Simulation summary

- Sn<sub>3</sub>GaRh<sub>4</sub>Ca<sub>2</sub> in C222, Pb<sub>Sn</sub> defect (4-fold site), 1 out of 9: HSE06 hybrid DFT substitutional energy 0.90 eV
- chalcopyrite GaCuSe<sub>2</sub> in I-42d, Al<sub>Ga</sub> defect, 1 out of 8: DFT-LDA calculated E<sub>gap</sub> (HOMO-LUMO) 0.081 eV
- AlInScN<sub>3</sub> in C2/c: DFT (PBEsol) enthalpy of formation -0.95 eV atom⁻¹
- TiRh2, (010) film, about 8 Å thick: HSE06 hybrid DFT average DOS within approximately ±0.2 eV of the Fermi level 0.474 states/eV per atom
- ScLuY<sub>2</sub>O<sub>6</sub> in P-6m2: SCAN+rVV10 hole effective mass m<sub>h</sub>* harmonically averaged over directions 1.070 m₀
- RhZr<sub>6</sub>Sb<sub>2</sub> in P31m, neutral V<sub>Zr</sub> defect (13-fold site), supercell size: 27 atoms: HSE06 hybrid DFT average DOS within approximately ±0.4 eV of the Fermi level 0.690 states/eV per atom
- UPtGa in P-62m, Si substituting for Ga, 16.7% Si: PBEsol+SOC average DOS within approximately ±0.4 eV of the Fermi level 1.706 states/eV per atom, net μ<sub>spin</sub> per cell 10.58 μ_B, maximum site-projected spin moment 1.660 μ_B, maximum absolute m<sub>orb</sub> over all atomic sites 1.856 μ_B
- CaMnOS in Cmc21, (100) surface, 7.5 Å film: DFT (PBEsol) (remark: not the ground state; doubtful: the cells may differ in a second way, such as a distortion that only some of them made, so their differences needn't come from the stated change) surface energy γ 0.69 J/m²
- PdRb<sub>2</sub>F<sub>3</sub>Br in Amm2, (110) slab, 3.6 Å thin film: r2SCAN+rVV10 (remark: doubtful: the cells may differ in a second way, such as a distortion that only some of them made, so their differences needn't come from the stated change) E<sub>vac</sub> − E<sub>VBM</sub> 5.31 eV
- Pt<sub>4</sub>CaSi<sub>2</sub> in P4<sub>2</sub>/mnm, Hf<sub>Ca</sub> defect, 1 out of 4: DFT (PBEsol) substitutional energy 0.85 eV
- NiCo<sub>2</sub>Fe<sub>5</sub> in Pm, neutral Ni<sub>Fe</sub> defect (next to 1 Co, 5 Fe and 2 Ni), supercell size: 32 atoms: HSE12s average DOS within approximately ±0.4 eV of the Fermi level 0.238 states/eV per atom, spin polarization near the Fermi level -9.21 %, net μ<sub>spin</sub> per cell 79.78 μ_B, maximum site-projected spin moment 3.442 μ_B
- ZnSe in C2: r2SCAN+D3(BJ) atomic volume 20.2 Å³ per atom [expt.: ZnSe (F-43m): volume 22.55 Å³/atom (diffraction)]
- Ba2PtAl in R3m, (11-20) surface, 4.4 Å film: r2SCAN meta-GGA surface energy γ 0.44 J/m²
- NiCoIn<sub>2</sub>Sb<sub>2</sub> in R3m: HSE06 hybrid DFT calculated bandgap energy 0.00 eV
- Al<sub>7</sub>Ni<sub>5</sub>Rh<sub>2</sub> in P2/m, neutral Ni<sub>Al</sub> defect (site 4 of 4), 28-atom cell, chemical potentials of the pure elements: r2SCAN+rVV10 (remark: doubtful: it includes the strain energy of another functional's geometry) defect formation enthalpy ΔH<sub>f</sub> 1.73 eV
- Ga<sub>3</sub>Cu<sub>4</sub>Ca<sub>2</sub>Si in P-4m2: HSE06 hybrid DFT average DOS within approximately ±0.4 eV of the Fermi level 0.338 states/eV per atom
- WTi<sub>3</sub>GeSi<sub>7</sub> in P2, neutral V<sub>Ti</sub> defect (next to 10 Si, 2 Ti and 2 W), 36-atom cell, chemical potentials of the pure elements: PET-OMat-S (machine-learned potential) defect formation enthalpy ΔH<sub>f</sub> 3.71 eV
- Ta3Sn in Pm-3n, Lu substituting for Sn, 1 in 8: DFT-LDA (remark: doubtful: it includes the strain energy of another functional's geometry) substitutional energy 1.38 eV
- CdO, thin (110)-oriented layer, thickness ~11 Å, Zn replacing the outermost Cd atoms: HSE06 hybrid DFT calculated bandgap energy 1.69 eV
- Ta4W2Mo3 in P-3m1, (10-10) surface, 15.6 Å film: HSE06 hybrid DFT calculated bandgap energy 0.00 eV
- LaAuSi in P63/mmc, neutral Si vacancy, 24-atom cell, from the pure elements: r2SCAN+SOC (remark: doubtful: it includes the strain energy of another functional's geometry) defect formation enthalpy ΔH<sub>f</sub> 2.07 eV
- Sn<sub>4</sub>Tl<sub>4</sub>Ca<sub>4</sub>LiNa<sub>3</sub> in P-43m: sX-LDA (remark: doubtful: the gap is so narrow that the bands may be crossed or inverted) calculated bandgap energy 0.10 eV
- CaZrO3 in Cmcm, (010) surface, 20.7 Å film: HSE06 hybrid DFT surface energy γ 1.60 J/m²
- AlPt<sub>8</sub> in I4/mmm, (100) slab, 8.3 Å thin film: HSEsol calculated bandgap energy 0.00 eV
- Ge<sub>2</sub>STe in Cc, neutral V<sub>S</sub> defect, supercell size: 32 atoms: DFT (PBEsol) mean outward relaxation of the nearest neighbours around the defect -0.796 Å, max. displacement of host atoms 3.008 Å
- MnMg<sub>2</sub>Se<sub>3</sub> in Imm2, (100) slab, 8.4 Å thin film: HSE12 (remark: not the ground state) maximum site-projected spin moment 4.551 μ_B
- Mo<sub>3</sub>Ta in P4/mmm, molybdenum-site vanadium (site 1 of 4), 1 out of 24: r2SCAN+SOC (remark: doubtful: it includes the strain energy of another functional's geometry) substitutional energy 0.32 eV
- Pt<sub>7</sub>NiBa<sub>4</sub>P<sub>12</sub> in P-1: DFT (PBEsol) mixing energy relative to BaPt<sub>2</sub>P<sub>3</sub> and BaNi<sub>2</sub>P<sub>3</sub> in the P21/c structure 12.10 meV atom⁻¹
- CrRbC<sub>2</sub>O<sub>6</sub> in R-3, Ge<sub>C</sub> defect, 1 out of 8: PBEsol+DMFT maximum long-time d-shell magnetic moment in the paramagnetic phase 2.964 μ_B, highest instantaneous on-site magnetic moment of the d electrons 3.090 μ_B
- NaBTiO4 in I-4: PBEsol+DMFT maximum long-time d-shell magnetic moment in the paramagnetic phase 0.000 μ_B, highest instantaneous on-site magnetic moment of the d electrons 1.221 μ_B
- Al<sub>4</sub>Ga<sub>3</sub>As<sub>2</sub>Sb<sub>5</sub> in P1, Ge<sub>Al</sub> defect (site 3 of 4), 1 out of 8: HSE06 hybrid DFT (remark: doubtful: it includes the strain energy of another functional's geometry) substitutional energy 1.61 eV
- NaCrSe2 in R3m: r2SCAN meta-GGA hole effective mass m<sub>h</sub>* harmonically averaged over directions 1.179 m₀, maximum site-projected spin moment 3.088 μ_B [expt.: NaCrSe2 (R-3m): ordered moment 2.3 μB (for Cr, neutron diffraction)]